Simulation summary

crystal	symmetry	system	method	remark	result	lab value
tetragonal LiCoO2	No. 123	-	PBE	-	average vF 2.961 10⁵ m/s; spin polarization P close to the Fermi level -52.27 %; maximum atom-resolved spin moment 1.902 μ_B; relative energy vs. the R-3m polymorph 238.2 meV atom⁻¹	-
tetragonal TaNbS5	No. 107	-	PBE	doubtful: it includes the strain energy of another functional's geometry	formation energy per atom -0.5 eV per atom	-
trigonal Al3As2Sb	No. 156	(0001) biaxial strain, ε = +1%	GW (G0W0 from PBE)	-	computed smallest valence-to-conduction band gap at the same k-point 1.132 eV	-
trigonal MgZn2O3	No. 156	33% unlike-species pairs, P3m1 ordering	MACE-MPA-0+D3(BJ) (machine-learned potential)	-	formation energy per atom -2.0 eV per atom	-
trigonal SnSi5Ge6	No. 156	under biaxial strain of +3% in the (0001) plane, other dimensions fixed	HSE06	-	computed electronic band gap 0.0 eV	-
cubic ordered Si0.5Sn0.5	No. 225	-	PBEsol	doubtful: it includes the strain energy of another functional's geometry	relative energy vs. the P-3m1 polymorph 65.23 meV atom⁻¹	-
AsInS2Te	Imm2	-	PBE	-	crystallographic density Dx 4.019 g/cc; nearest-neighbor distance averaged over all atoms 2.489 angstrom; cell length a 7.751 angstrom; length of lattice vector b 8.387 angstrom; lattice constant c 9.697 angstrom; As-site bond length averaged over the 4 nearest neighbours 2.568 angstrom	-
orthorhombic WHfS4	No. 65	-	LDA	-	electronic DOS in a window of about ±0.2 eV centered on the Fermi energy 0.660 states/eV per atom	-
ordered W0.5Mo0.5S2	-	two-dimensional (2D) nanosheet	LDA	-	electron affinity 4.5 eV	-
monoclinic Se	No. 12	at 1 GPa	PBE	-	volume 23 Å^3/atom	Se (P21/c) at ambient pressure: volume 30.28 Å³/atom (diffraction)
rhombohedral ordered InP0.5As0.5	No. 160	-	SevenNet-0 (machine-learned potential)	-	B0 50 GPa	-
GaBAs2	R3m	+1% biaxial strain in the (10-10) plane	CHGNet 0.3.0 (machine-learned potential)	without LO-TO splitting	highest-frequency Γ mode without LO–TO splitting 476 cm^-1	-
orthorhombic Ga2AsCl	No. 31	(001) biaxial strain, ε = +2%	PET-MAD-S 1.6 (machine-learned potential)	-	lowest Γ-point phonon frequency excluding acoustic modes (imaginary reported as negative) 44.38 cm^-1	-
L11 NiCu	-	at 3 GPa	PBEsol	doubtful	electronic DOS in a window of about ±0.2 eV centered on the Fermi energy 0.838 states/eV per atom	-
tetragonal Nb2HfO6	No. 136	-	r2SCAN	-	computed electronic band gap 0.4 eV	-
orthorhombic MnSO4	No. 63	(100) biaxial strain, ε = +1.5%	HSE03	-	computed electronic band gap 4.7 eV	-
Ca3In2	P4/mbm	-	r2SCAN	-	B0 32 GPa	-
In4Se3S	Pm	-	GW (G0W0 from PBE)	-	computed electronic band gap 1.0 eV	-
β-InSe	-	at 2 GPa	PBE+D3(BJ)	without LO-TO splitting	highest-frequency Γ mode without LO–TO splitting 235 cm^-1	InSe (P63/mmc) at ambient pressure: highest zone-centre phonon 227 cm⁻¹ (micro-Raman at room temperature)
orthorhombic ordered Mo0.75W0.25Si2	No. 71	-	PBE	-	formation energy per atom -0.5 eV per atom	-
orthorhombic HfTi2NbSi4	No. 47	(001) biaxial strain, ε = -2.4%	r2SCAN	-	cell length a 3.569 angstrom; length of lattice vector b 4.389 angstrom; lattice constant c 7.748 angstrom; crystallographic density Dx 6.559 g/cc; nearest-neighbor distance averaged over all atoms 2.622 angstrom; shortest Nb–neighbor distance in the first coordination shell 2.608 angstrom	-
tetragonal ordered In0.25Ga0.25Al0.5P	No. 115	-	LDA	-	lowest Γ-point phonon frequency excluding acoustic modes (imaginary reported as negative) 67.94 cm^-1	-
2H-WSe2	-	-	PBE+D3(BJ)	-	low-frequency dielectric constant 13	static permittivity 16 (in the basal plane)
B1 HfC	-	(110) biaxial strain, ε = +3%	MACE-MPA-0 (machine-learned potential)	-	lowest Γ-point phonon frequency excluding acoustic modes (imaginary reported as negative) 302.1 cm^-1	-